Calculated properties

Zr5Si3N in P63/mcm, hafnium incorporated on the zirconium sublattice (8-fold site), 1 of 20 replaced by r2SCAN → density of states within about 0.4 eV of the Fermi energy 0.407 states/eV per atom
Sr2CaPd4In3 in C222 by r2SCAN → density of states within about 0.4 eV of the Fermi energy 0.520 states/eV per atom
Ti2CoNiSi2 in Pmc21, neutral nickel-on-titanium antisite (next to 4 Co, 2 Ni and 5 Si), 24-atom cell, μ_i = μ_i(pure element) by mBEEF (remark: doubtful: it includes the strain energy of another functional's geometry) → E_f 1.83 eV
Ti4AuC2As in P-6m2, silver incorporated on the gold sublattice, 1 of 4 replaced by rMS-RPBEl → density of states within about 0.4 eV of the Fermi energy 0.616 states/eV per atom
Pd2P2O7 in C2/c, copper incorporated on the palladium sublattice (site 2 of 2), 1 of 8 replaced by HSE06 → cell length a 13.09 Å, b-axis length 5.422 Å, c-axis length 8.055 Å, mean dopant–neighbour distance over the 4 closest atoms 1.972 Å, change in average atomic volume -0.858 %
In2S2Se in R-3m, ultrathin sheet, 2L by LDA (remark: doubtful: the cells may differ in a second way, such as a distortion that only some of them made, so their differences needn't come from the stated change) → conduction-band effective mass 0.29 m₀
CuAu-type CuInS2 by PET-OMat-S+D3(BJ) (machine-learned potential) → E_f -0.55 eV per atom; vs observed: CuInS2 (I-42d): formation enthalpy = -222 kJ/mol (give or take 0.034, from 902 to 1,110 K, by Knudsen-cell mass spectrometry)
TaNbAsP in Cm by r2SCAN → closest atom–atom distance 2.545 Å